According to PET-OMAD-S (machine-learned potential), AgBi₂S₃Cl (P2₁/m) ((001) plane strained biaxially by +2%) has a mean atomic volume of 23 Å³ per atom. When unstrained AgBi2S3Cl (P21/m) is measured, the volume is 23.39 Å³/atom (diffraction).
At the rVV10 level, carbon diselenide (CSe₂) (Cmce) shows a mean atomic volume of 28 Å³ per atom.